First-principles data

hexagonal MoTiN₂ in P6̄m2, no. 187 was studied in PET-MAD-S 1.6 (machine-learned potential), where its compression modulus equals 237 GPa.
cubic Ti in Fm3̄m, no. 225 was studied in DFT-PBE, where its compression modulus equals 109 GPa. In experiments on Ti (hcp, P63/mmc), the bulk modulus is 107 GPa (polycrystal).
Pd in Fm-3m was studied in DFT-PBE, where its compression modulus equals 170 GPa. When Pd (Fm-3m) is measured, the bulk modulus is 187 GPa (fcc, 298 K, annealed).
Within DFT (LDA), Al6SbAs5 in P3m1 is found to have a compression modulus of 71 GPa.
TiWSiGe in Pmm2 was studied in PET-OMAD-S (machine-learned potential), where its compression modulus equals 172 GPa.
Within PET-MAD-S 1.6+D3(BJ) (machine-learned potential), orthorhombic LiBiWO₆ in Imma, no. 74 is found to have a compression modulus of 99 GPa.
B2 CoAl in Pm-3m was studied in EAM (force field), where its compression modulus equals 131 GPa. When it is measured, the bulk modulus is 162 GPa.
Within PET-OMAD-S (machine-learned potential), cubic CsGeI₃ in Pm3̄m, no. 221 is found to have a compression modulus of 19 GPa.
CsAuO in Cmcm was studied in PBE+U+D3, where its compression modulus equals 18 GPa.
Within MACE-MPA-0 (machine-learned potential), Mn3Ag2Cu5 in P4/mmm is found to have a compression modulus of 104 GPa.
Within PET-MAD-S 1.6+D3(BJ) (machine-learned potential), monoclinic TiPtS₄ in P2/m, no. 10 is found to have a compression modulus of 39 GPa.
monoclinic PbRu₃O₈ in C2/m, no. 12 was studied in MACE-MPA-0 (machine-learned potential), where its compression modulus equals 166 GPa.
Within PBE+D3(BJ), tetragonal In₂SbBi in P4mm, no. 99 is found to have a compression modulus of 40 GPa.
InGa4P2Sb3 in R3m was studied in PET-OMat-S (machine-learned potential), where its compression modulus equals 51 GPa.
rhombohedral Mg₂PCl in R3m, no. 160 was studied in PBE+D3, where its compression modulus equals 33 GPa.
hexagonal CdIn₂SnO₆ in P6̄m2, no. 187 was studied in MACE-MPA-0 (machine-learned potential), where its compression modulus equals 93 GPa.
trigonal In₂AlP₃ in P3m1, no. 156 was studied in PET-OMAD-S+D3(BJ) (machine-learned potential), where its compression modulus equals 74 GPa.
Within MACE-MPA-0 (machine-learned potential), monoclinic AlCu₂InO₄ in C2/m, no. 12 is found to have a compression modulus of 141 GPa.
V2HfCN2 in I4/mmm was studied in DFT-PBEsol, where its compression modulus equals 293 GPa.
Within DFT-PBEsol, tetragonal TiTaRu₂ in P4/mmm, no. 123 is found to have a compression modulus of 252 GPa.
Within PET-OMAD-S (machine-learned potential), orthorhombic LiSnSb in Cmc2₁, no. 36 is found to have a compression modulus of 36 GPa.
W2ReO9 in Cmmm was studied in PET-OMat-S (machine-learned potential), where its compression modulus equals 222 GPa.
Within PET-OMat-S (machine-learned potential), tetragonal La₂TiGaO₆ in P4/mmm, no. 123 is found to have a compression modulus of 175 GPa.
trigonal ordered AlSe₀.₆₂₅S₀.₃₇₅ in P3m1, no. 156 was studied in PET-OMat-S+D3(BJ) (machine-learned potential), where its compression modulus equals 31 GPa.